DFT results

ordered PtGe₀.₃₇₅Si₀.₆₂₅ (Pm) was studied in DFT-PBEsol, where its formation energy equals -0.64 eV/atom.
Within SevenNet-l3i5 (machine-learned potential), YInGa₂O₆ (R3) is found to have a formation energy of -2.14 eV/atom.
Within MACE-MPA-0 (machine-learned potential), AgLiBi₂O₆ (R3) is found to have a formation energy of -1.03 eV/atom.
Within DFT-PBE, ordered Hf₀.₇₅Zr₀.₂₅O₂ (P1) is found to have a formation energy of -3.51 eV/atom.
Sr₂ZrPbO₆ (P4/mmm) was studied in DFT-PBE, where its formation energy equals -2.44 eV/atom.
ordered YIn₀.₅Ga₀.₅S₃ (P6̄m2) was studied in MACE-MPA-0 (machine-learned potential), where its formation energy equals -1.25 eV/atom.
Within DFT-PBEsol, δ-AuSn (P6₃/mmc) is found to have a formation energy of -0.22 eV/atom. Experiment gives it a formation enthalpy of -30.45 kJ/mol (Δ, 273 K).
tetramanganese nitride (Pm3̄m) was studied in DFT-PBE (remark: doubtful: it includes the strain energy of another functional's geometry), where its formation energy equals -0.20 eV/atom. When it is measured, the formation enthalpy is -130.5 kJ/mol, or -0.27059 eV/atom (298 K).
Ta₂NbN₃ (P3) was studied in DFT-r2SCAN, where its formation energy equals -1.38 eV/atom.
ordered ZnGe₀.₅Si₀.₅N₂ (P2₁) was studied in DFT-PBE (remark: doubtful: it includes the strain energy of another functional's geometry), where its formation energy equals -0.43 eV/atom.
Within DFT-PBE, Zn2PtGa (F-43m) is found to have a formation energy of -0.24 eV/atom.
SrPbTi₂O₆ (Amm2) was studied in revPBE, where its formation energy equals -2.69 eV/atom.
Within SevenNet-0+D3(BJ) (machine-learned potential), ScNbAs2 (P-6m2) is found to have a formation energy of -0.97 eV/atom.
Within DFT-PBEsol, Sr₂MnCoO₆ (P4/mmm) is found to have a formation energy of -2.08 eV/atom.
Within DFT-PBEsol, Fe₃Ni₅ (Pmm2) (remark: doubtful: it includes the strain energy of another functional's geometry) is found to have a formation energy of -0.01 eV/atom.
Within DFT-PBE, wurtzite GaN (P63mc) (remark: doubtful: it includes the strain energy of another functional's geometry) is found to have a formation energy of -0.45 eV/atom. As measured, GaN (P63mc) has a formation enthalpy of -100 kJ/mol.
Within SevenNet-0 (machine-learned potential), Ag₃CuNi₂Sn₂ (P4̄m2) is found to have a formation energy of 0.01 eV/atom.
Within revPBE, Ge₂SbGaTe₅ (P3m1) (remark: doubtful: it includes the strain energy of another functional's geometry) is found to have a formation energy of -0.10 eV/atom.
Within DFT (LDA), ZrPt₇Si₅Ge₃ (Pm) (remark: doubtful: it includes the strain energy of another functional's geometry) is found to have a formation energy of -0.62 eV/atom.
Within PBE+D3(BJ), ReSSe (R3m) is found to have a formation energy of -0.25 eV/atom.
Pb2ZrTiO6 (Pmm2) was studied in SevenNet-0 (machine-learned potential), where its formation energy equals -2.40 eV/atom.
tantalum carbide (R3m) was studied in PET-OMat-S (machine-learned potential), where its formation energy equals 0.23 eV/atom. In the lab, TaC (Fm-3m) shows a formation enthalpy of -35 kcal/mol (298 K).
NbTiV₂O₈ (Pm) was studied in DFT-PBE, where its formation energy equals -2.62 eV/atom.
Within DFT-PBEsol, Sn3Zn2S5 (I4/mmm) is found to have a formation energy of -0.44 eV/atom.
Within DFT-PBEsol, BaSrHf2O6 (Imm2) is found to have a formation energy of -3.51 eV/atom.
Pb₂FeNbO₆ (P4/mmm) was studied in DFT-PBEsol (remark: not the ground state; doubtful: it includes the strain energy of another functional's geometry), where its formation energy equals -1.82 eV/atom.
Ta₂VC₃ (P3̄m1) was studied in DFT-r2SCAN (remark: doubtful: it includes the strain energy of another functional's geometry), where its formation energy equals -0.65 eV/atom.
Within PET-OMat-S (machine-learned potential), RbAu₄Ga₆ (P6̄m2) is found to have a formation energy of -0.26 eV/atom.
ScCu₂InO₄ (P3̄m1) was studied in DFT-r2SCAN, where its formation energy equals -1.96 eV/atom.
Within DFT (LDA), In₃NTe₃ (P6̄2m) (remark: doubtful: it includes the strain energy of another functional's geometry) is found to have a formation energy of 0.15 eV/atom.
Within WC, VNb₂N₃ (Immm) (remark: doubtful: it includes the strain energy of another functional's geometry) is found to have a formation energy of -1.36 eV/atom.
ordered HgS₀.₃₇₅Se₀.₃₇₅Te₀.₂₅ (P3m1) was studied in DFT-PBE, where its formation energy equals -0.14 eV/atom.